| Compound | Space group | System | Method | Remark | Maximum zone-center phonon frequency (no LO-TO splitting) [cm-1] | experiment |
|---|---|---|---|---|---|---|
| lithium stannate (Li2SnO3) | Cmmm, orthorhombic | - | GGA-PBEsol | without LO-TO splitting | 609 | - |
| MgCd2SeSTe | Cm, monoclinic | - | HSE | without LO-TO splitting | 330 | - |
| ilmenite-type ZnTiO3 | R-3 | +1.5% uniaxial strain along [0001] | r²SCAN+D3(BJ)-ATM | without LO-TO splitting | 707 | - |
| Mo3Ir | Pm-3n, cubic | at 5 GPa | HSE | without LO-TO splitting | 225 | - |
| 2H-cuprous aluminate | P63/mmc, hexagonal | +0.8% biaxial strain in the (10-10) plane | r²SCAN | without LO-TO splitting | 851 | unstrained CuAlO2 (delafossite, R-3m): highest zone-centre phonon 767 cm⁻¹ (powder, Raman spectroscopy) |
| rhombohedral BaBiO3 | R-3 | +2.25% biaxial strain in the (11-20) plane, other dimensions held | PET-MAD-S 1.6 (machine-learned potential) | doubtful: the cells may differ in a second way, such as a distortion that only some of them made, so their differences needn't come from the stated change; without LO-TO splitting | 497 | unstrained BaBiO3 (monoclinic distorted perovskite, C2/m): highest zone-centre phonon 570 cm⁻¹ (Raman scattering) |
| Hf2MnAu | P4/mmm, tetragonal | on the lattice of Hf2MoAu | GGA-PBEsol | without LO-TO splitting | 202 | - |
| ZnAl2O4 spinel | Fd-3m | -0.75% uniaxial strain along [110] | PET-OMAD-S (machine-learned potential) | without LO-TO splitting | 749 | unstrained ZnAl2O4 (Fd-3m): highest zone-centre phonon 758 cm⁻¹ (single crystal, Raman) |
| SrPtGe3 | I4mm, tetragonal | +1.2% uniaxial strain along [001] | GGA-PBEsol | without LO-TO splitting | 228 | - |
| Al4N3P | P-43m | +0.75% biaxial strain in the (001) plane | GGA-PBEsol | without LO-TO splitting | 576 | - |
| AlCoRhNi | Pmmm, orthorhombic | - | r²SCAN | doubtful; without LO-TO splitting | 344 | - |
| Li2LaAlO4 | I-42m, tetragonal | +1.6% biaxial strain in the (110) plane | GGA-PBEsol | without LO-TO splitting | 672 | - |
| MnHfCl6 | R-3 | - | r²SCAN | without LO-TO splitting | 345 | - |
| Nb2VAu | P4/mmm | - | GGA-PBEsol | without LO-TO splitting | 261 | - |
| AgAsSe | P-3m1, trigonal | - | PET-MAD-S 1.6 (machine-learned potential) | without LO-TO splitting | 267 | - |
| HfNiCuSi2 | I-4m2, tetragonal | - | r²SCAN | without LO-TO splitting | 528 | - |